Q: What does SCAN give for BaSnHf2O6 [P4/mmm, tetragonal]?
A: The average electron effective mass is 0.85 m_e.

Q: What does revPBE give for CeAg2Ga2 [I4/mmm, tetragonal]?
A: The theoretical band gap Eg is 0.00 eV.

Task: estimate the HSE06@PBE result for YGaAl2N4 [P-42m, tetragonal].
Answer: theoretical lowest direct band-gap energy E_dir 3.790 eV

Q: What does LAK give for MgAl2O4 (magnesium aluminum oxide) [R3m, rhombohedral] (-1% biaxial strain parallel to (0001))?
A: The theoretical lowest direct band-gap energy E_dir is 5.760 eV.

Task: estimate the GGA-PBEsol result for Zr4WC5 [R-3m, rhombohedral] (under uniaxial strain of -1.5% in the [0001] direction).
Answer: average transverse strain 0.388 %

Q: What does PET-OMAD-S (machine-learned potential) give for LaSiGeTaO8 [I-4m2] (+0.75% biaxial strain in the (100) plane)?
A: The strain energy Es is 1.811 meV atom⁻¹ and the mean in-plane stress σ∥ (positive = tensile) is 3.044 GPa.

Q: What does GFN1-xTB (tight binding) give for InGa5As6 [P3m1, trigonal] (under uniaxial strain of -3% in the [0001] direction) (remark: without LO-TO splitting)?
A: The ω_max(Γ) is 271 cm⁻¹.

Task: estimate the LDA result for InY2AlN4 [P3m1, trigonal] (P3m1 configuration, 10% heteroatomic pairs) (remark: doubtful: it includes the strain energy of another functional's geometry).
Answer: ΔHf -1.23 eV/atom

Q: What does PW91 give for ordered Hf0.25Ti0.75O2 [Cm, monoclinic] (remark: doubtful)?
A: The harmonic average of the effective mass of holes over crystal directions is 4.553 m_e.

Q: What does PET-OMat-S (machine-learned potential) give for Ga5AlN6 [R3, rhombohedral] (-1.6% biaxial strain parallel to (0001))?
A: The volume is 11.3 A^3/atom.

Task: estimate the GGA-PBEsol result for Cd3HgS3Se [Pm, monoclinic] (under uniaxial strain of +3% in the [001] direction, other dimensions fixed).
Answer: theoretical band gap Eg 0.26 eV

Q: What does LDA give for Li2BiCl5 [I4/m, tetragonal]?
A: The volume is 22.7 A^3/atom.

In experiments on Au5Sn (R32), a = 5.092, c = 14.333 Å (diffraction) and the density is 17.08 g/cm³ (ζ', hcp).
Task: estimate the GGA-PBE result for zeta′-Au5Sn.
Answer: a-axis length 5.161 angstrom, c 14.74 angstrom, D_calc 16.16 g/cm³ and mean nearest-neighbour distance 2.943 angstrom

Task: estimate the r²SCAN result for a free-standing 2D crystal of BAs (boron monoarsenide).
Answer: IP 5.09 eV

Q: What does BLYP+D3(BJ) give for Ba2MgF6 [P-3m1, trigonal] (remark: doubtful: it includes the strain energy of another functional's geometry)?
A: The ΔHf is -4.03 eV/atom.

Q: What does GGA-PBEsol give for wurtzite BeO [P63mc] (-0.5% biaxial strain in the (0001) plane)?
A: The out-of-plane strain normal to (0001) is 0.185 %.

Q: What does LDA give for Sc2In2GaN5 [R3m] (+1.5% biaxial strain in the (0001) plane, other dimensions held)?
A: The harmonic average of the effective mass of holes over crystal directions is 0.685 m_e, the strain energy Es is 7.542 meV atom⁻¹ and the mean in-plane stress σ∥ (positive = tensile) is 7.442 GPa.

Task: estimate the PBE+D3 result for KLaSn2O6 [P4/mmm, tetragonal] (under uniaxial strain of -2% in the [001] direction) (remark: doubtful).
Answer: harmonic average of the effective mass of holes over crystal directions 1.803 m_e

Q: What does GGA-PBE give for příbramite (CuSbSe2) [Pnma] (+2.4% biaxial strain in the (010) plane)?
A: The maximum first-shell bond length around selenium is 2.766 angstrom and the out-of-plane strain normal to (010) is -1.330 %.

In experiments on BN (F-43m), the volume is 5.91 Å³/atom (diffraction).
Task: estimate the rSCAN result for w-boron nitride.
Answer: volume 5.9 A^3/atom

Experimentally, unstrained AlH3 (R-3c) has a density of 1.42 g/cm³. Experimentally, unstrained AlH3 (hexagonal, R-3c) has c = 11.81 Å.
Q: What does GGA-PBE give for AlH3 [R-3c] (-0.8% biaxial strain in the (0001) plane)?
A: The c is 11.87 angstrom, the D_calc is 1.465 g/cm³, the mean nearest-neighbour distance is 1.724 angstrom, the shortest Al–neighbor distance in the first coordination shell is 1.724 angstrom, the maximum first-shell bond length around aluminum is 1.724 angstrom and the out-of-plane strain normal to (0001) is 0.217 %.

Task: estimate the GGA-PBE result for SrFeCu9P4 [C2/m].
Answer: a-axis length 23.20 angstrom, length of lattice vector b 3.798 angstrom, c 9.603 angstrom and conventional-cell β 96.00 °

Q: What does HSE06@PBE give for InGa4AlN6 [Cm, monoclinic] (under uniaxial strain of -1% in the [100] direction)?
A: The theoretical band gap Eg is 2.99 eV.

Q: What does GGA-PBE give for InGa2As3 [Imm2]?
A: The a-axis length is 4.159 angstrom, the length of lattice vector b is 12.49 angstrom, the c is 5.903 angstrom, the D_calc is 5.187 g/cm³, the mean nearest-neighbour distance is 2.515 angstrom and the shortest In–neighbor distance in the first coordination shell is 2.644 angstrom.

Task: estimate the r²SCAN result for CsMgBr3 [P63/mmc] (remark: without LO-TO splitting).
Answer: ω_max(Γ) 326 cm⁻¹

Q: What does r²SCAN give for SiS2 (silicon(IV) sulfide) [P21/c, monoclinic] (remark: doubtful: it includes the strain energy of another functional's geometry)?
A: The relative energy vs. the Ibam polymorph is 0.690 meV atom⁻¹.

Q: What does r²SCAN give for GeSiN2O [P21, monoclinic] (-0.75% biaxial strain parallel to (100))?
A: The strain energy Es is 1.144 meV atom⁻¹ and the mean in-plane stress σ∥ (positive = tensile) is -1.871 GPa.

Q: What does LDA give for PdNi [Fd-3m, cubic]?
A: The net spin moment is 0.52 μB per atom.

Q: What does GGA-PBE give for Rb2WCl6 [Fm-3m, cubic]?
A: The lowest ω_opt(Γ) (< 0 if imaginary) is 39.83 cm⁻¹.

Task: estimate the GGA-PBE result for Ti3Si3N8 [P-6, hexagonal].
Answer: ΔHf -1.10 eV/atom

As measured, unstrained RuAl2 (Fddd) has a band gap of 0.3 eV (polycrystal, 95% dense, Arrhenius fit of resistivity above 500 K).
Task: estimate the GGA-PBE result for RuAl2 [I4/mmm, tetragonal] ((001) biaxial strain, ε∥ = +1%, ε⊥ = 0).
Answer: theoretical band gap Eg 0.00 eV

Task: estimate the GGA-PBE result for BaPbSr2Hf4O12 [I4/mmm, tetragonal] (at 5 GPa).
Answer: volumetric change -2.898 %